First-principles data

DFT-HSE06 predicts that Li2CdI4 (space group Pnma) has a calculated energy gap of 3.82 eV.
isotropic Eliashberg theory in PBEsol predicts that TiNb3C4 (space group Cmmm) has an isotropic Eliashberg Tc of 7.1 K.
HSE06, with r²SCAN's spin-orbit correction gives rock-salt NaBr (space group Fm-3m) (wavelength: 193, thickness: 2000, diameter: 50, bias: 3, gap: HSE06, bands: semilocal, hole mobility: 20) (remark: with an input set by hand) a calculated energy gap of the photodiode's absorbing layer of 5.33 eV.
r²SCAN+rVV10 predicts that A15 V3Co has a calculated energy gap of 0.00 eV.
r²SCAN+rVV10 gives Te2O5 (space group P21) a V/N of 13.8 Å³/atom. Measurements on Te2O5 (P21) find a volume of 13.85 Å³/atom (diffraction).
perturbation theory (r²SCAN) predicts that CuMg2InSe4 (space group I-42m) (temperature: 600, bands: hse06, carriers: holes, doping: 19) has a high-frequency dielectric constant used as input to AMSET of 6.4.
DFT-r2SCAN predicts that BaMn2O4 (space group P21/m) (remark: without scattering by spins) has a lattice contribution to the thermal conductivity along a at 300 K (Boltzmann transport, r2SCAN functional) of 8.94 W/mK, a b-axis lattice thermal conductivity at 300 K from the Boltzmann transport equation with r2SCAN of 3.13 W/mK, a c-axis κ_lat at 300 K from first-principles Boltzmann transport (r²SCAN) of 2.95 W/mK, a κL (avg., isotopically pure, 300 K, r2SCAN-BTE) of 4.95 W/mK and a phonon thermal conductivity κph in the direction where it is highest, from the Boltzmann equation with r2SCAN at 300 K of 8.95 W/mK.
DFT-r2SCAN gives Ho4Mn3RuSi4 (space group P-4m2) (remark: 4f moments left out) a maximum local magnetic moment of 3.54 Bohr magnetons, a magnetic polarization J of 0.17 T, an absolute value of the spin polarization at EF of 23 % and an energy advantage of parallel spin alignment over the best alternative arrangement of -116 meV per magnetic atom.
r²SCAN, from the optical spectrum predicts that Nb4W5 (space group I4/mmm) has a free-carrier plasma frequency ωp of 6.80 eV.
DFT-HSE06 predicts that Tl2Te3 (space group C2/c) has a calculated energy gap of 1.13 eV. In experiments on it, the band gap is 0.7 eV.
DFT-r2SCAN gives the (001) face of scheelite-type BaMoO4 (space group I41/a) a VBM depth below vacuum of 7.14 eV.
DFT-HSE06 gives rutile SnO2 (space group P42/mnm) a calculated energy gap of 2.84 eV. When it is measured, the band gap is 3.6 eV (n-type).
DFT-r2SCAN gives BaMg4Pd (space group Pmma) a charge-current spin polarization Pj (majority spin positive) of 0.00 %, a minimum plasma frequency over all directions of 2.94 eV, a plasma frequency maximized over polarization directions of 4.52 eV, a resistivity × mean free path (ρλ) of 17.8 10⁻¹⁶ Ω m², a resistivity times electron mean free path along the axis where the product is smallest of 14.9 10⁻¹⁶ Ω m² and a resistivity × electron MFP, worst axis of 28.0 10⁻¹⁶ Ω m².
harmonic phonons in HSE06 (as a correction to r²SCAN's, with PBEsol+U's Born charges) gives NiWO4 (space group P2/c) a HSE06-calculated single-axis √⟨u²⟩ of O at T = 298 K of 0.073 Å and an average vibrational frequency of oxygen atoms with the HSE06 hybrid functional of 491 1/cm.
Boltzmann equation in r²SCAN gives Hf4PdC3 (space group P63/mmc) (temperature: 300) an average frequency-normalised phonon broadening at 300 K at the r2SCAN level of 1.4 %.
r²SCAN+U gives the (11-20) face of LiNbO3-type NiTiO3 a VBM depth below vacuum of 6.80 eV.
r²SCAN+rVV10 gives the (102) face of Ga4SnSb2Te (space group I-42m) a surface energy per unit area of 0.67 J m⁻².
DFT-HSE06 predicts that monoclinic Gd2Mo3O12 has a calculated smallest direct gap of 4.70 eV.
DFT-r2SCAN predicts that Sc4AsS4 (space group I4/m) has a r2SCAN square-wire resistivity ρ (w = 8 nm, T = 300 K, any SOC correction included) of 57.9 μΩ·cm, an electron Drude lifetime τD at T = 300 K from r2SCAN, with spin–orbit correction if any of 15.6 fs, a Ziman resistivity ρe-ph at T = 77 K (r²SCAN plus SOC correction, if any) of 3.61 μΩ·cm, a ħω_p (r²SCAN) of 2.92 eV, a temperature coefficient of the phonon-limited resistivity at 300 K (r2SCAN, with any spin-orbit correction) of 0.394 % per K and a resistivity along the most resistive direction divided by that along the least resistive (r²SCAN, any spin-orbit correction included) of 1.13.
Slack's formula on r²SCAN's elastic constants predicts that Ca2ZnN2 (space group I4/mmm) has a Slack-model lattice thermal conductivity κL at 300 K of 13.7 W/mK.
DFT-r2SCAN predicts that the (11-3) surface of BiNiO3 (space group P21/c) has a work function of 5.59 eV.
DFT-r2SCAN gives Cr8O21 (space group P1) a modulus of rigidity of 17 GPa and a modulus of elasticity in tension of 42 GPa.
DFT-r2SCAN gives the (21-30) face of CaTa2N3 (space group P63/mcm) a surface energy per unit area of 1.78 J m⁻².
DFT-r2SCAN gives Ag2BeSnS4 (space group I-4) a net spin moment of 0.00 μB/atom.